Ga2PSb in R3m
functional: PET-MAD-S 1.6 (machine-learned potential)
remark: without LO-TO splitting
highest-frequency Γ mode without LO–TO splitting: 344 cm^-1

orthorhombic FeCo3 in No. 47, -1% uniaxial deformation along [010]
functional: EAM (force field)
E_strained − E_unstrained: 0.356 meV/atom
axial stress under uniaxial loading (tensile positive): -0.574 GPa

orthorhombic WMo2 in No. 69, -1% uniaxial deformation along [001]
functional: DFT (LDA)
density of electronic states g(E) within roughly 0.2 eV on either side of the Fermi level: 0.548 states/eV per atom
mean magnitude of the group velocity on the Fermi surface: 7.780 10⁵ m/s

tetragonal MnCoAl2 in No. 123
functional: DFT-PBE
net magnetization: 0.38 μ_B/atom

Y2Cr2Al2O9 in Pbam
functional: DFT-r2SCAN
net magnetization: 0.00 μ_B/atom

orthorhombic Cs2SnBr3I3 in No. 42
functional: DFT-r2SCAN
calculated band-gap energy: 0.83 eV
measured: Cs2SnBr3I3 (cubic, Fm-3m): band gap 1.43 eV

orthorhombic HfZrO4 in No. 65, under an applied pressure of 12 GPa
functional: DFT-PBEsol
remark: without LO-TO splitting
highest-frequency Γ mode without LO–TO splitting: 844 cm^-1

rhombohedral Mg2Zn5O7 in No. 160, under an applied pressure of 16 GPa
functional: AM05
calculated band-gap energy: 1.17 eV

monoclinic Ge2Si3O10 in No. 5
functional: PBEsol+D3
remark: doubtful: it includes the strain energy of another functional's geometry
formation energy: -2.25 eV/atom

triclinic WO3 in No. 1, -0.75% isotropic strain within the (001) plane
functional: MACE-MPA-0 (machine-learned potential)
remark: doubtful
V/N: 16.5 Å3/atom
measured: unstrained WO3 (P21/c): volume 13.22 Å³/atom (diffraction)

TiSSe in Cm
functional: DFT-PBE
calculated band-gap energy: 0.00 eV

monoclinic SrCuF3 in No. 10
functional: PET-MAD-S 1.6 (machine-learned potential)
remark: doubtful: it relaxed to a cell whose proportions differ from the given one's by over 8%
V/N: 19.3 Å3/atom

Sr3Zr3In2N2 in P-4m2
functional: PET-MAD-S 1.6 (machine-learned potential)
formation energy: -0.67 eV/atom

tetragonal CdZnS2 in No. 115
functional: DFT (LDA)
V/N: 21.4 Å3/atom

α-quartz SiO2 in P3121
functional: MACE-MPA-0+D3(BJ) (machine-learned potential)
formation energy: -3.00 eV/atom
measured: formation enthalpy -910.9 kJ/mol, or -3.147 eV/atom (298 K, Kubaschewski thermochemical tables)

monoclinic AsB3O6 in No. 5, +1% uniaxial deformation along [001]
functional: GLLB-SC
calculated E_g (direct): 7.474 eV